{"formula": "Ba2O6WZn", "sg": "I4/mmm, tetragonal", "case": "lattice parameters set to Sr2ZnWO6 values", "xc": "HSE06", "calculated smallest direct gap [eV]": 4.772}
{"formula": "GaNZr2", "sg": "Cm, monoclinic", "xc": "HSE06", "volume [Å³ per atom]": 16.0}
{"formula": "Ba2Ag3In", "sg": "Cm", "xc": "r²SCAN+D3(BJ)", "density of states within about 0.2 eV of the Fermi level [states/eV per atom]": 0.569}
{"formula": "CHf3N3Zr", "sg": "Pm-3m, cubic", "xc": "PBEsol", "Poisson's ratio (Hill average)": 0.231, "longitudinal speed of sound in a polycrystal [km/s]": 6.568, "transverse speed of sound in a polycrystal [km/s]": 3.886, "elastic Debye temperature [K]": 565.1}
{"formula": "ScAsO4", "sg": "Cmmm", "xc": "r²SCAN", "hole mass (harmonic mean over directions) [m_e]": 1.806}
{"formula": "Co2CuNiZr8", "sg": "P422, tetragonal", "xc": "EAM (force field)", "remark": "without LO-TO splitting", "top optical phonon [cm⁻¹]": 265}
{"formula": "A15 NiV3", "xc": "HSE06", "density of states within about 0.2 eV of the Fermi level [states/eV per atom]": 0.766}
{"formula": "Ba2BeN2", "sg": "I4/mmm, tetragonal", "xc": "PBEsol+D3(BJ)", "lowest optical phonon at the zone centre (negative if imaginary) [cm⁻¹]": 58.86}
{"formula": "PbGe2Si2", "sg": "R3m", "xc": "r²SCAN", "density [g/cm³]": 5.461, "mean distance to the nearest neighbour [Å]": 2.456, "lattice constant a [Å]": 4.122, "lattice constant c [Å]": 50.68, "mean distance from the Pb site to its 4 nearest neighbours [Å]": 2.618}
{"formula": "Be2N3SbSi2", "sg": "C2, monoclinic", "xc": "r²SCAN", "energy of formation [eV per atom]": -0.66}
{"formula": "CaCo2Si2", "sg": "I4/mmm, tetragonal", "case": "+1% uniaxial strain parallel to [110]", "experimental value": "unstrained CaCo2Si2 (I4/mmm): a = 3.916, c = 9.918 Å (X-ray diffraction)", "xc": "r²SCAN", "lattice constant a [Å]": 3.883, "lattice constant c [Å]": 9.847, "density [g/cm³]": 4.789, "mean distance to the nearest neighbour [Å]": 2.409, "shortest distance from Co to its first shell of neighbours [Å]": 2.254, "longest distance from Co to its first shell of neighbours [Å]": 2.254}
{"formula": "Sc2PbTiO6", "sg": "R3", "xc": "HSE06", "lowest optical phonon at the zone centre (negative if imaginary) [cm⁻¹]": 76.94}
{"formula": "pyrite-type MgTe2", "xc": "rMS-RPBEl", "energy of formation [eV per atom]": -0.63}
{"formula": "Fe2NbZr", "sg": "P4/mmm, tetragonal", "xc": "PBEsol", "volume [Å³ per atom]": 14.6}
{"formula": "MgIn2Se4", "sg": "Fd-3m", "xc": "r²SCAN", "density [g/cm³]": 5.197, "mean distance to the nearest neighbour [Å]": 2.640, "lattice constant a [Å]": 11.34, "mean distance from In to its 6 nearest neighbours [Å]": 2.756}
{"formula": "TaPt2Cu", "sg": "Pmmm", "xc": "HSE06", "volume [Å³ per atom]": 14.9}